MoCrS$_4$ (space group No. 187) was studied in SevenNet-0+D3(BJ) (machine-learned potential), where its volume equals 16.3 Å3/atom.

Within GGA-PBE, MgAl$_2$ZrO$_6$ (space group No. 155) (pressure: 3 GPa) is found to have a lattice parameter a of 5.126 angstrom, a lattice constant c of 12.55 angstrom, a calculated density of 4.629 g/cc, a mean nearest-neighbour distance of 1.915 angstrom, a d$_{min}$(O–first shell) of 1.879 angstrom and a maximum first-shell bond length around oxygen of 2.012 angstrom.

Within GGA-PBE, In$_2$Ga$_5$AlN$_8$ (space group No. 156) (+1.6% (0001) biaxial strain) is found to have a hole effective mass (harmonic mean over directions) of 0.531 mₑ, a total energy per atom referenced to zero strain of 6.408 meV per atom and a mean in-plane stress (negative in compression) of 5.025 GPa.

Hg$_6$SeS$_2$Te$_3$ (space group No. 157) was studied in Stillinger-Weber (force field), where its min. optical phonon freq. at Γ (imag. as negative) equals 43.65 cm^-1.

Mg2TiZrO6 (space group P4/mcc) was studied in GGA-PBEsol, where its theoretical band gap equals 2.49 eV.

Cs3Bi2Br9 (space group P-3m1) was studied in GGA-PBEsol, where its CBM effective mass equals 0.36 mₑ.

Ti$_4$Se$_3$Te$_5$ (space group No. 6) was studied in r²SCAN+D3(BJ), where its ⟨d$_{NN}$⟩ (Ti site, 8-fold coordination) equals 2.905 angstrom.

Within GGA-PBEsol, NiAs-type NiTe (space group P63/mmc) (+1% biaxial strain in the (0001) plane) is found to have a density of electronic states g(E) within roughly 0.2 eV on either side of the Fermi level of 0.614 states/eV per atom, an average band velocity magnitude at E$_F$ of 4.867 10⁵ m/s, a total energy per atom referenced to zero strain of 2.295 meV per atom and a mean in-plane stress (negative in compression) of 1.992 GPa.

WMo (space group Pmm2) (-1.2% uniaxial strain along [010]) was studied in PET-OMAD-S (machine-learned potential), where its total energy per atom referenced to zero strain equals 1.944 meV per atom and its σ (uniaxial, tension positive) equals -3.355 GPa.

Within GGA-PBEsol, AlB$_3$N$_2$P$_2$ (space group No. 160) (using the AlB$_3$N$_2$As$_2$ cell parameters) is found to have a mean nearest-neighbour distance of 1.851 angstrom and a ⟨d$_{NN}$⟩ (P site, 4-fold coordination) of 1.972 angstrom.

ZrSSe (space group No. 156) was studied in r²SCAN+rVV10, where its volume equals 24.3 Å3/atom.

When unstrained SiO2 (amorphous, fused silica) is measured, the band gap is 8.9 eV. Within GGA-PBEsol, orthorhombic tridymite (SiO2) (space group C2221) (+3% uniaxial strain along [010]) is found to have a theoretical band gap of 5.55 eV.

Within PET-MAD-S 1.6 (machine-learned potential), MgCu$_4$S$_5$ (space group No. 82) is found to have a second-order elastic constant C$_{44}$ of 23.72 GPa, a Poisson's ratio (Voigt–Reuss–Hill average) of 0.405, an aggregate compressional wave velocity V$_P$ of 5.138 km s⁻¹, a transverse acoustic velocity v$_T$ in polycrystalline form of 2.051 km s⁻¹ and a Debye temperature from elastic constants of 263.1 K.

Within GGA-PBE, SmNi2Si3 (space group P6/mmm) is found to have a net magnetic moment μ of 0.95 Bohr magnetons per atom.

Within DFT-LDA, TaWCo6 (space group P-6m2) is found to have a heat of formation of -0.29 eV atom⁻¹.

TiTaC$_2$ (space group No. 166) (ε_[0001] = +1%, uniaxial) was studied in PET-OMat-S (machine-learned potential), where its total energy per atom referenced to zero strain equals 1.207 meV per atom and its σ (uniaxial, tension positive) equals 3.700 GPa.

InGaZnO4 (space group R3m) (-4.5% uniaxial strain along [0001], other dimensions held) was studied in DFT-LDA, where its σ (uniaxial, tension positive) equals -14.02 GPa.

GeVCSn (space group No. 156) was studied in r²SCAN+rVV10 (remark: not the ground state; doubtful: it includes the strain energy of another functional's geometry), where its heat of formation equals 0.64 eV atom⁻¹.

Within GGA-PBE, Pb$_2$MgSSe$_2$ (space group No. 71) (+3% (010) biaxial strain) is found to have a volume of 28.1 Å3/atom.

Pd$_4$GeSi$_3$ (space group No. 146) was studied in PET-OMat-S (machine-learned potential), where its second-order elastic constant C$_{11}$ equals 179.4 GPa, its second-order elastic constant C$_{12}$ equals 112.2 GPa, its second-order elastic constant C$_{13}$ equals 113.2 GPa, its second-order elastic constant C$_{33}$ equals 147.7 GPa and its second-order elastic constant C$_{44}$ equals 0.10 GPa.

Within r2SCAN meta-GGA, Ba3Sn2TiO9 (space group P4/mmm) (+1.6% biaxial strain in the (100) plane, other dimensions held) is found to have a theoretical E$_g$^dir of 2.026 eV.

Measurements on MnNi2In (Fm-3m) find a volume of 14.01 Å³/atom (diffraction). L21 MnNi$_2$In was studied in MACE-MPA-0 (machine-learned potential), where its volume equals 14.0 Å3/atom.

GeSiO4 (space group C2/m) was studied in GGA-PBEsol, where its heat of formation equals -2.26 eV atom⁻¹.

Experiment gives TaSi2 (P6222) a formation enthalpy of -119.2 kJ/mol (298 K). Within MACE-MPA-0 (machine-learned potential), tantalum disilicide (space group No. 63) is found to have a heat of formation of -0.35 eV atom⁻¹.

MgGa$_2$As$_2$ (space group No. 65) (using the CdGa$_2$As$_2$ cell parameters) was studied in GGA-PBEsol (remark: doubtful), where its density of electronic states g(E) within roughly 0.2 eV on either side of the Fermi level equals 0.369 states/eV per atom.

Within PBE0@PBE, beta-K$_2$Hg$_3$Ge$_2$S$_8$ (sheared by +3.38% between the [001] and [010] axes) is found to have a theoretical E$_g$^dir of 3.719 eV.

RuIr$_2$Co (space group No. 12) (-1.6% (001) biaxial strain) was studied in GGA-PBE, where its maximum first-shell bond length around iridium equals 2.711 angstrom and its strain along the (001) plane normal equals 1.111 %.

YIn2N3 (space group P-3m1) was studied in GGA-PBE, where its G$_{Hill}$ equals 84.39 GPa, its Young's modulus (Voigt–Reuss–Hill average) equals 214.5 GPa, its second-order elastic constant C$_{11}$ equals 298.6 GPa, its second-order elastic constant C$_{12}$ equals 97.15 GPa and its second-order elastic constant C$_{13}$ equals 80.47 GPa.

Within PET-OMat-S (machine-learned potential), LaTaP$_2$Cl$_2$ (space group No. 166) is found to have a heat of formation of -0.75 eV atom⁻¹.

Within PBE+D3(BJ), Ga$_4$PN$_2$Sb (space group No. 121) is found to have a density of electronic states g(E) within roughly 0.2 eV on either side of the Fermi level of 0.206 states/eV per atom, a G$_{Hill}$ of 34.94 GPa, a Young's modulus (Voigt–Reuss–Hill average) of 93.30 GPa, a second-order elastic constant C$_{11}$ of 140.2 GPa, a second-order elastic constant C$_{12}$ of 68.56 GPa and a second-order elastic constant C$_{13}$ of 74.65 GPa.

Within r2SCAN meta-GGA, TiSF$_2$ (space group No. 123) is found to have a second-order elastic constant C$_{44}$ of 37.71 GPa, a Poisson's ratio (Voigt–Reuss–Hill average) of 0.274, an aggregate compressional wave velocity V$_P$ of 8.003 km s⁻¹, a transverse acoustic velocity v$_T$ in polycrystalline form of 4.467 km s⁻¹ and a Debye temperature from elastic constants of 570.4 K.

Experiment gives unstrained SiC (P3m1) a volume of 10.34 Å³/atom (diffraction). 19H-silicon carbide (-1.2% (0001) biaxial strain) was studied in GGA-PBE, where its volume equals 10.3 Å3/atom.